DFT results

DFT-PBEsol predicts that AlLuLa2O6 (C2/m) has an energy of formation of -3.46 eV/atom.

DFT (LDA) gives a 2D sheet of ReSSe (P-3m1) (layer count 2) a work function of 4.49 eV.

DFT-PBE gives BaNa2Si4 (Ima2) a lattice constant a of 9.557 Å, a lattice constant b of 18.11 Å and a lattice constant c of 8.572 Å. Experiment gives BaNa2Si4 (Ima2) a = 9.524, b = 17.98, c = 8.57 Å (296 K, diffraction, on the paper's own axes).

DFT-PBEsol gives a (11-20) slab of Nb3TaC4 (R-3m) (4.7-Å-thick slab) a surface energy of 3.57 J/m2.

AM05 predicts that Cr4MgCoO8 (F-43m) (remark: not the ground state; doubtful) has a calculated widest gap near the Fermi level of 0.297 eV.

DFT (LDA) gives antimony triselenide (Pnma) a hole mass (harmonic mean over directions) of 0.401 m_e.

optB86b-vdW predicts that TiSiN2O (Cc) has a volume of 14.1 Å³/atom.

DFT-PBEsol predicts that Mg2Cd2SSeTe2 (Pmm2) has an energy of formation of -0.75 eV/atom.

DFT-PBEsol gives rutile GeO2 (P42/mnm) an energy of formation of -1.76 eV/atom. In the lab, it shows a formation enthalpy of -2.004 eV/atom (298.15 K).

DFT-PBEsol gives a (101) slab of dinickel boride (I4/mcm) (4.8-Å-thick slab) a density of states within about 0.2 eV of the Fermi level of 0.516 states/eV per atom.

DFT (LDA) gives high-temperature clinoenstatite (magnesium metasilicate) (C2/c) a calculated smallest direct gap of 4.830 eV. In the lab, MgSiO3 (enstatite, Pbca) shows a band gap of 8.8 eV (300 K, normal-incidence specular reflectance).

PBE+D3(BJ) gives a 2D sheet of InBiSb2Te6 (Cm) (layer count 2) (remark: doubtful) an ionization energy of 4.74 eV.

DFT (LDA) predicts that a sheet of HfSSe (P2/m) (1 layer) has an electron affinity of 5.41 eV.

PBEsol+D3(BJ) predicts that a neutral Ga_P center (next to 1 Al and 3 Ga) in GaAl2P3 (P3m1) (24-atom host supercell, chemical potentials taken from the elemental phases) (remark: doubtful: it includes the strain energy of another functional's geometry) has a defect formation energy of 2.38 eV.

DFT-PBEsol gives a Ge_B center in Zn2BVAs4 (I-4) (1/4 substitution) a net spin moment of the cell of 0.926 μB and a largest spin moment on one atom of 0.287 μB.

r²SCAN+rVV10 gives a sheet of CdCl2 (P-4m2) (1 layer) a calculated smallest direct gap of 4.256 eV. When bulk CdCl2 (R-3m) is measured, the band gap is 6.4 eV (single crystal, near-normal-incidence reflectance).